Computed values

Within SevenNet-l3i5 (machine-learned potential), Ba₂ZrRuO₆ (Fm-3m) is found to have a cell volume per atom of 14.3 Å3/atom.
Within r2SCAN, thorium monophosphide (Pm-3m) (remark: without LO-TO splitting) is found to have a highest-frequency Γ mode without LO–TO splitting of 186 1/cm.
TiRuCN (Cm) was studied in PBEsol, where its cell volume per atom equals 9.7 Å3/atom.
Within r2SCAN, B2 rhodium aluminide (Pm-3m) is found to have a formation enthalpy of -1.18 eV atom⁻¹. Measurements on it find a formation enthalpy of -212.7 kJ/mol (powder, direct synthesis calorimetry).
Al₃GaAs₄ (P-43m) (-1.5% equibiaxial strain in (111)) was studied in r2SCAN, where its cell volume per atom equals 22.4 Å3/atom.
Ba3SrZr2O8 (Amm2) (+3% uniaxial strain along [001]) was studied in PBE (remark: doubtful), where its m_e* equals 0.53 mₑ.
InGaAlP₃ (Cm) was studied in PBEsol, where its bulk modulus B equals 79 GPa.
δ-Ni₅Ga₃ was studied in PBEsol, where its N(E) within ~0.2 eV of E_F equals 0.471 states/eV per atom.
Within r²SCAN+rVV10, RuCoNiSi₆ (P3m1) (at p = 15 GPa) is found to have a N(E) within ~0.2 eV of E_F of 0.291 states/eV per atom.
Within HSE06@PBE, Hf₂S₃O (P2₁) (-2.4% equibiaxial strain in (001)) is found to have a calculated energy gap of 2.35 eV.
AlBNP (P3m1) (on the lattice of GaBNP) was studied in PBE+D3(BJ), where its N(E) within ~0.2 eV of E_F equals 0.212 states/eV per atom.
Within HSE06@PBE, Zn₂STe (P3m1) is found to have a calculated energy gap of 1.08 eV. In experiments on ZnS0.5Te0.5 (alloy), the band gap is 2.36 eV.